Calculated properties

Compound & Symmetry & System & Method & Remark & Highest optical phonon frequency at Γ [cm⁻¹] & observed \\
\hline
PbPd₅ & C2/m & - & HISS & without LO-TO splitting & 203 & - \\
InRb₂H₅ & I4mm & - & HSE & without LO-TO splitting & 1610 & - \\
Sb₆GaP₄As₃ & R3m & in the unit cell of In₆GaP₄As₃ & SevenNet-l3i5 (machine-learned potential) & without LO-TO splitting & 270 & - \\
Cr₃Nb & Immm & in the unit cell of VCr₃ & r²SCAN & without LO-TO splitting & 395 & - \\
Cd₃PBrI₂ & Pm & -1.5% uniaxial deformation along [010] & r²SCAN & without LO-TO splitting & 346 & - \\
Na₂HOCl & P2₁/m & - & MACE-MPA-0 (machine-learned potential) & without LO-TO splitting & 3628 & - \\
ordered SnS₀.₅Se₀.₂₅Te₀.₂₅ & Cm & - & r²SCAN & without LO-TO splitting & 219 & - \\
wurtzite indium monoantimonide & - & - & PET-OMat-S (machine-learned potential) & without LO-TO splitting & 163 & InSb (zincblende, F-43m): highest zone-centre phonon 179.6 cm⁻¹ (300 K, polarized micro-Raman) \\
SrTiSb & I4/mmm & +0.5% biaxial strain in the (110) plane & HSE & without LO-TO splitting & 229 & - \\
TiMo7 & Cmmm & - & PET-OMAD-S (machine-learned potential) & without LO-TO splitting & 290 & - \\
In₃CuLa₄ & Pmm2 & +1% uniaxial deformation along [010] & r²SCAN & without LO-TO splitting & 164 & - \\
BeAg2SnTe4 & I-42m & - & PET-OMAD-S (machine-learned potential) & without LO-TO splitting & 456 & - \\
HgMgSrN₂ & I4mm & - & vdW-DF-cx & without LO-TO splitting & 630 & - \\
ScZr3 & P4/mmm & on the lattice of YZr3 & r²SCAN & without LO-TO splitting & 151 & - \\
RbCaH2F & P4/mmm & - & LDA & without LO-TO splitting & 1229 & - \\
InAgPdBa & R3m & - & HSE & without LO-TO splitting & 156 & - \\
SnCa₂Te₃ & Immm & +2% [010] uniaxial strain, lateral dimensions fixed & GGA-PBEsol & without LO-TO splitting & 180 & - \\
AgHSe & Aem2 & +3% biaxial strain in the (100) plane & PET-OMat-S+D3(BJ) (machine-learned potential) & without LO-TO splitting & 2237 & - \\
GaNi₄Y & Cmmm & - & HSE & without LO-TO splitting & 310 & - \\
Sr2TiGeO6 & Fm-3m & - & GGA-PBEsol & without LO-TO splitting & 814 & - \\
HfCu₂Na₂Te₄ & C2/m & - & MACE-MPA-0 (machine-learned potential) & without LO-TO splitting & 146 & - \\
CeSnO4 & P4/mmm & -4.5% biaxial strain in the (001) plane, other dimensions held & HISS & without LO-TO splitting & 733 & - \\
Ag₃Pt₅ & R3̄m & - & PET-MAD-S 1.6 (machine-learned potential) & without LO-TO splitting & 215 & - \\
β-cristobalite silicon(IV) oxide & I4̄2d & ε_biax = +4.5% in the (110) plane, all other strains zero & Tersoff (force field) & without LO-TO splitting & 1145 & unstrained SiO2 (rutile (stishovite), P42/mnm): highest zone-centre phonon 967 cm⁻¹ (Raman scattering) \\
NiIr₂ & P3̄m1 & +1% uniaxial deformation along [112̄0] & r²SCAN & without LO-TO splitting & 264 & - \\
LaSrMg4 & F-43m & - & MACE-MPA-0 (machine-learned potential) & without LO-TO splitting & 249 & - \\
Os₂SrO₆ & P3̄1m & ε_biax = +1% in the (0001) plane & SevenNet-l3i5 (machine-learned potential) & without LO-TO splitting & 647 & - \\
AlFeMnW & F4̄3m & - & BEEF-vdW & without LO-TO splitting & 350 & - \\
Hg2OS & Cm & on the lattice of Cd2OS & GGA-PBEsol & without LO-TO splitting & 443 & - \\
ordered Hg₀.₅Zn₀.₅Se₀.₅S₀.₅ & Cc & +2.4% uniaxial deformation along [010] & GGA-PBEsol & without LO-TO splitting & 303 & - \\
ordered MgS₀.₅Se₀.₅ & I4̄2d & - & r²SCAN & without LO-TO splitting & 337 & - \\
beryllium peroxide (BeO₂) & Pa3̄ & ε_biax = +2% in the (001) plane, all other strains zero & r2SCAN+D3(BJ)-ATM & without LO-TO splitting & 945 & - \\